DFT results

Task: estimate the HSEsol result for monoclinic PtZn<sub>29</sub>Te<sub>24</sub>S<sub>6</sub> in C2.
Answer: computed band gap 1.03 eV

Q: What does r²SCAN give for orthorhombic AlRu<sub>6</sub>Ti<sub>3</sub>Si<sub>2</sub>(113) surface in Fddd?
A: The work function is 4.02 eV.

Task: estimate the r2SCAN+rVV10 result for the (0001) surface of CsLaO2 in R-3m.
Answer: ionization energy 2.21 eV

Task: estimate the r²SCAN result for Ba3GeO in Pnma.
Answer: density 5.35 g/cm³, energy above competing phases -29 meV/atom and cohesive energy 4.08 eV/atom

Task: estimate the r2SCAN+rVV10 result for monoclinic Al<sub>2</sub>In<sub>2</sub>Pd<sub>7</sub>Ni(101) surface in Pm (non-spin-polarized).
Answer: surface energy 1.79 J/m²

Task: estimate the HSEsol result for B2SeS in R3m.
Answer: formation energy -0.34 eV per atom

Q: What does r2SCAN+U, at the ground state's structure give for Ca2Si5N8 in P21?
A: The estimated depth of Ce³⁺'s 5d level below the conduction band is 1.16 eV.

Q: What does r2SCAN+rVV10 give for monoclinic B<sub>2</sub>S<sub>3</sub>(001) surface in Cm?
A: The surface energy is 0.09 J/m².

Q: What does r2SCAN+rVV10 give for trigonal SnSbSe<sub>2</sub>S<sub>2</sub> in P-3m1?
A: The density is 5.13 g/cm³, the energy above competing phases is 46 meV/atom, the cohesive energy is 3.31 eV/atom and the states at Fermi level is 0.30 per eV per atom.

Task: estimate the r²SCAN result for double perovskite MgCa<sub>2</sub>TeO<sub>6</sub>(111) surface.
Answer: surface energy 1.53 J/m²

Task: estimate the r²SCAN result for orthorhombic PtTaSi(012) surface in Pnma.
Answer: surface energy 2.08 J/m²

Q: What does SCAN give for tetragonal ZnCu<sub>2</sub>SiSe<sub>4</sub> in P-42m?
A: The computed band gap is 0.46 eV.
In the lab, ZnCu2SiSe4 (wurtz-stannite, Pmn21) shows a band gap of 2.2 eV (indirect, E parallel to c, extrapolated to 0 K).

Q: What does r²SCAN give for tetragonal AlFe in P4/mmm?
A: The bulk modulus is 141 GPa.
Experimentally, AlFe (Pm-3m) has a bulk modulus of 152 GPa.

Task: estimate the r²SCAN result for orthorhombic LuGe<sub>2</sub> in Cmmm.
Answer: magnetic moment 0.00 μB per atom

Task: estimate the RPBE result for orthorhombic SnNi<sub>3</sub>As(001) surface in Pnma (slab: large).
Answer: adsorption energy of H by RPBE -0.36 eV, adsorption energy of O by RPBE 0.87 eV and adsorption energy of H less that of O by RPBE -1.22 eV

Task: estimate the r²SCAN result for tetragonal Pt<sub>2</sub>YCa in P4/mmm.
Answer: shear modulus 39 GPa and Young's modulus 101 GPa

Q: What does r2SCANh give for CuMg23Cd7InO32 in Cm?
A: The computed band gap is 1.74 eV.

Q: What does r²SCAN give for cubic GaAgZrSc in F-43m?
A: The largest atomic moment is 0.41 μB, the magnetisation is 0.17 T, the size of the spin polarisation at Fermi level is 13 % and the lead of parallel spins over the best other order is 13 meV per magnetic atom.

Task: estimate the HSE06 result for tetragonal YOF.
Answer: computed band gap 6.64 eV
Experiment gives YOF (R-3m) a band gap of 7.2 eV (powder).

Task: estimate the r2SCANh result for triclinic SnGa<sub>14</sub>InO<sub>24</sub> in P1.
Answer: magnetic moment 0.00 μB per atom

Q: What does r²SCAN give for CaPd2B in P6222?
A: The density is 6.75 g/cm³, the energy above competing phases is 77 meV/atom, the cohesive energy is 4.69 eV/atom and the states at Fermi level is 0.49 per eV per atom.

Task: estimate the r²SCAN result for tetragonal Hf<sub>12</sub>N<sub>13</sub>(150) surface in I4/m.
Answer: surface energy 1.67 J/m²

Task: estimate the r2SCAN+D4 result for monoclinic TiTe<sub>3</sub>(100) surface in P2<sub>1</sub>/m.
Answer: work function 4.54 eV

Q: What does r²SCAN give for orthorhombic FeYSi in Pnma?
A: The shear modulus is 55 GPa and the Young's modulus is 138 GPa.